First-principles data

## ordered GaP<sub>0.5</sub>As<sub>0.5</sub> [No. 11]
r2SCAN results
transverse acoustic velocity v<sub>T</sub> in polycrystalline form: 3.323 km/s
Debye temperature (elastic): 392.3 K

## ScGd<sub>3</sub>O [No. 221]
HISS results
remark: not the ground state
bulk modulus K: 71 GPa

## K2AlTlI6 [R3]
PET-OMat-S (machine-learned potential) results
lowest Γ-point phonon frequency excluding acoustic modes (imaginary reported as negative): 29.03 1/cm

## AlInCu<sub>2</sub>S<sub>4</sub> [No. 121]
r2SCAN results
ρ: 4.187 g/cm3
⟨d<sub>NN</sub>⟩: 2.306 angstrom
lattice parameter a: 5.417 angstrom
unit-cell parameter c: 10.74 angstrom
average In-site bond length (4 nearest neighbors): 2.487 angstrom

## RuNb<sub>2</sub>Ti<sub>2</sub> [No. 139]
mBEEF results
calculated band-gap energy: 0.00 eV

## NbTaAsSb [No. 7]
PET-OMAD-S (machine-learned potential) results
mean atomic volume: 19.0 Å³/atom

## Zn<sub>2</sub>CdMgS<sub>3</sub>Se [No. 8]
r2SCAN results
ΔE<sub>f</sub>: -1.06 eV/atom

## PdNiBa<sub>2</sub>O<sub>6</sub> [No. 156]
HSE06 results
remark: doubtful: it includes the strain energy of another functional's geometry
energy of mixing ΔE<sub>mix</sub> (reference states: BaNiO<sub>3</sub> and BaPdO<sub>3</sub>, both in space group P63mc): 8.529 meV atom⁻¹

## Sn<sub>2</sub>HgPb<sub>2</sub>S<sub>5</sub> [No. 166]
HSE06 results
remark: doubtful: it includes the strain energy of another functional's geometry
ΔE<sub>f</sub>: -0.37 eV/atom

## CaAuAgSi2 [F222]
r2SCAN results
density of states N(E) averaged over approximately E<sub>F</sub> ± 0.4 eV: 0.269 states/eV per atom
highest Γ-point phonon frequency of the simulation cell: 452.5 1/cm

## Nb<sub>2</sub>TiB<sub>4</sub> [No. 71]
rMS-RPBEl results
mean atomic volume: 10.2 Å³/atom

## infinite-layer CuCaO<sub>2</sub>
RPA@r2SCAN results
ΔE<sub>f</sub>: -1.95 eV/atom

## 1T-VTe2 [P-3m1], -3% biaxial strain in the (0001) plane
HSE06+D3(BJ) results
magnetic moment: 0.52 Bohr magnetons per atom

## Ga<sub>2</sub>PdCuTi<sub>2</sub> [No. 187]
TM results
ΔE<sub>f</sub>: -0.51 eV/atom

## Ba<sub>2</sub>SH<sub>2</sub> [No. 164]
PBEsol results
remark: without LO-TO splitting
highest optical phonon frequency at Γ: 745 1/cm

## Zn<sub>2</sub>AuMgSe<sub>4</sub> [No. 121]
BLYP results
mean atomic volume: 27.0 Å³/atom

## Cu<sub>2</sub>CaSiO<sub>4</sub> [No. 121]
PBEsol results
remark: doubtful: the gap is so narrow that the bands may be inverted
hole effective mass m<sub>h</sub>* harmonically averaged over directions: 2.338 m₀

## CsZnP [P63/mmc]
PBEsol results
c<sub>13</sub>: 9.87 GPa
c<sub>33</sub>: 64.94 GPa
c<sub>44</sub>: 16.88 GPa
Poisson's ratio from the Hill-averaged bulk and shear moduli: 0.224
speed of sound (longitudinal, polycrystalline): 3.990 km/s
transverse acoustic velocity v<sub>T</sub> in polycrystalline form: 2.380 km/s

## RbSiH2 [C2]
N12-SX results
calculated min. direct gap: 3.146 eV
hole effective mass m<sub>h</sub>* harmonically averaged over directions: 2.307 m₀

## SrZnO2 [Cmcm], on the lattice of BaZnO2
WC results
calculated band-gap energy: 1.49 eV
experiment: SrZnO2 (Pnma): band gap = 3.95 eV (nanostructure, optical absorption edge)

## MoW3O12 [Pm], -0.8% biaxial strain in the (001) plane
PET-MAD-S 1.6 (machine-learned potential) results
lowest Γ-point phonon frequency excluding acoustic modes (imaginary reported as negative): -82.95 1/cm

## Li<sub>2</sub>KCs<sub>3</sub>P<sub>2</sub> [No. 6]
r2SCAN results
ε<sub>s</sub>: 14.7

## Zr4V3CrGe4 [C2/m]
PBEsol results
mean atomic volume: 16.3 Å³/atom

## ordered NbSe<sub>0.75</sub>S<sub>0.25</sub> [No. 187], at 5 GPa
r2SCAN results
ΔV/V<sub>0</sub>: -3.074 %